Calculated properties

With rVV10, we obtain for ordered In<sub>2</sub>S<sub>0.5</sub>Se<sub>0.5</sub> [C2/m] (remark: without LO-TO splitting) a maximum zone-center phonon frequency (no LO-TO splitting) of 156 cm^-1.
With RS-DDH, we obtain for aluminum monoxycarbide (Al<sub>2</sub>CO) [P-4m2] a calculated lowest direct band-gap energy E<sub>dir</sub> of 2.581 eV.
With optB88-vdW, we obtain for CaScTaCu2 [I-4m2] (remark: doubtful: it relaxed to a cell whose proportions differ from the given one's by over 8%) an average DOS within approximately ±0.2 eV of the Fermi level of 1.413 states/eV per atom.
With LDA, we obtain for Zr<sub>3</sub>O [R-3c] an average DOS within approximately ±0.2 eV of the Fermi level of 0.455 states/eV per atom.
In the lab, CoPd3 (phase not stated) shows an ordered moment of 2 μB (for Co, neutron diffraction). Calculations on CoPd<sub>3</sub> [I4/mmm] with WC yield an average DOS within approximately ±0.2 eV of the Fermi level of 1.164 states/eV per atom, a mean Fermi speed of 2.883 10⁵ m/s, a spin polarization near the Fermi level of -61.82 % and a max. atomic spin moment m<sub>s</sub> of 2.110 Bohr magnetons.
With HSE06, we obtain for Zr2S3Te [P3m1] (-1% biaxial strain in the (0001) plane) a calculated E<sub>gap</sub> of 0.0 eV.
Calculations on V<sub>3</sub>W [Cmcm] with PBEsol yield an average DOS within approximately ±0.2 eV of the Fermi level of 1.289 states/eV per atom.
With PBEsol, we obtain for Ni<sub>4</sub>CdSb [C2/m] a mean atomic volume of 13 Å³ per atom.
Calculations on NbRuIrCu [Pmmm] with PBEsol yield an average DOS within approximately ±0.2 eV of the Fermi level of 0.878 states/eV per atom, a mean Fermi speed of 2.885 10⁵ m/s, a shear modulus (VRH average) of 116.8 GPa, an aggregate Young's modulus Y (VRH) of 306.5 GPa, a free-carrier plasma energy averaged over all directions of 4.722 eV and an orientation-averaged ρλ product of 8.911 10⁻¹⁶ Ω m².
With r²SCAN, we obtain for TaV3Pd4 [I4mm] an average DOS within approximately ±0.4 eV of the Fermi level of 0.880 states/eV per atom, a highest Γ-point phonon frequency of the simulation cell of 259.8 cm^-1 and a mixing energy relative to TaPd and VPd in the P4/nmm structure of 20.51 meV atom⁻¹.
Calculations on ordered GaTe<sub>0.5</sub>Se<sub>0.5</sub> [P4mm] with optB88-vdW yield a mean atomic volume of 25 Å³ per atom.
With HSE06, we obtain for CuTa2Sb3 [P-4m2] (on the lattice of CuZr2Sb3) (remark: without LO-TO splitting) a maximum zone-center phonon frequency (no LO-TO splitting) of 158 cm^-1.
With r²SCAN, we obtain for Ti<sub>3</sub>C<sub>2</sub>N [P-3m1] an average DOS within approximately ±0.2 eV of the Fermi level of 0.219 states/eV per atom, a shear modulus (VRH average) of 211.1 GPa, an aggregate Young's modulus Y (VRH) of 503.9 GPa, an elastic stiffness coefficient c<sub>11</sub> of 556.6 GPa, an elastic stiffness coefficient c<sub>12</sub> of 138.7 GPa and an elastic stiffness coefficient c<sub>13</sub> of 128.5 GPa.
In the lab, ZnO (F-43m) shows a = 4.463 Å (zinc blende). In the lab, ZnO (P63mc) shows a density of 5.61 g/cm³ (bulk). With r²SCAN, we obtain for ZnO [F-43m] a unit-cell edge length a of 4.564 Å, a ρ of 5.686 g/cm^3, an avg. NN distance r<sub>NN</sub> of 1.976 Å, a minimum first-shell distance around Zn of 1.976 Å and a longest Zn–neighbour distance in the first coordination sphere of 1.976 Å.
With r2SCAN+rVV10, we obtain for HfZr<sub>4</sub>S<sub>3</sub>Se<sub>7</sub> [P3m1] (uniaxial [11-20] strain of +2%) an E(ε) − E(0) of 3.535 meV atom⁻¹ and a σ<sub>uniaxial</sub> (tensile > 0) of 2.261 GPa.
With PBEsol, we obtain for PdIrGeSi [P4mm] a basal-plane ρλ of 11.54 10⁻¹⁶ Ω m² and a ρλ along the c-axis of 12.02 10⁻¹⁶ Ω m².
Calculations on orthorhombic perovskite barium titanate (strained +0.75% in shear between [001] and [010]) with rigid-ion Morse (force field) (remark: doubtful) yield an E(ε) − E(0) of 0.108 meV atom⁻¹ and a shear stress τ of 0.363 GPa.
With r²SCAN, we obtain for Mo<sub>2</sub>AuC [R-3m] a formation energy per atom of 0.0 eV per atom.
Calculations on NiAuPb2 [P-3m1] with PBEsol (remark: without LO-TO splitting) yield a maximum zone-center phonon frequency (no LO-TO splitting) of 200 cm^-1.
Calculations on W2S3Te [P3m1] (-2% uniaxial strain along [11-20]) with r2SCAN+D3(BJ) yield an average lateral strain of 0.334 %.
With r2SCAN+SOC, we obtain for Cd<sub>3</sub>Hg<sub>3</sub>Se<sub>2</sub>S<sub>4</sub> [Cm] (remark: doubtful: it includes the strain energy of another functional's geometry) a formation energy per atom of -0.5 eV per atom.
With r²SCAN, we obtain for Ti<sub>2</sub>Si<sub>2</sub>TeSe [P4mm] (remark: doubtful: it relaxed to a cell whose proportions differ from the given one's by over 8%) a calculated E<sub>gap</sub> of 0.0 eV.
Calculations on In<sub>2</sub>Ga<sub>5</sub>Sb<sub>4</sub>As<sub>3</sub> [Cm] with HSEsol yield a calculated lowest direct band-gap energy E<sub>dir</sub> of 0.566 eV and a hole conductivity effective mass (directional harmonic mean) of 0.087 m_e.
Measurements on CdS (P63mc) find a hole mobility of 15 cm²/(V s) (in the basal plane, 295 K, drift mobility, time of flight), a hole mobility of 50 cm²/(V s) (wurtzite, 300 K) and a hole mobility of 50 cm²/(V s) (hexagonal, 300 K, highest reported). With PBEsol on HSE06 bands + spin-orbit coupling, we obtain for wurtzite cadmium sulfide a basal-plane hole mobility at 300 K of 25.85 cm²/Vs, a hole mobility along the c axis at 300 K of 19.55 cm²/Vs, a hole mobility at 300 K averaged over directions in the strained plane of 25.85 cm²/Vs and a μ<sub>p</sub> normal to the strained plane at 300 K of 19.55 cm²/Vs.
Experiment gives ZnS (zinc blende, F-43m) at ambient pressure a band gap of 3.7 eV. With r²SCAN, we obtain for ZnS [P63mc] (at 2.5 GPa) a calculated lowest direct band-gap energy E<sub>dir</sub> of 2.851 eV.
With PET-MAD-S 1.6 (machine-learned potential), we obtain for InB3N2As2 [P3m1] a formation energy per atom of 0.1 eV per atom.
With PET-OMAD-S (machine-learned potential), we obtain for AgNb2B6 [P6/mmm] a K<sub>0</sub> of 237 GPa.
Calculations on Cr<sub>3</sub>N<sub>2</sub> [R-3m] with PBEsol+DMFT yield a calculated E<sub>gap</sub> of 0.0 eV.
With r²SCAN, we obtain for Mg<sub>2</sub>CoZn<sub>2</sub>Cd [C2/m] (remark: without LO-TO splitting) a maximum zone-center phonon frequency (no LO-TO splitting) of 281 cm^-1.
Calculations on Ti<sub>3</sub>TaN [Pm-3m] (using the Hf<sub>3</sub>TaN cell parameters) with PBEsol+DMFT yield a calculated E<sub>gap</sub> of 0.0 eV.
Calculations on Ta<sub>5</sub>Cr [C2/m] (uniaxial [001] strain of -1%) with PET-OMat-S (machine-learned potential) yield an E(ε) − E(0) of 0.696 meV atom⁻¹ and a σ<sub>uniaxial</sub> (tensile > 0) of -1.274 GPa.
Calculations on ordered In<sub>0.75</sub>Ga<sub>0.25</sub>P [Amm2] with r2SCAN+D3(BJ)-ATM yield a highest Γ-point phonon frequency of the simulation cell of 366.1 cm^-1 and a mixing energy relative to GaP and InP in the P42/mnm structure of 22.04 meV atom⁻¹.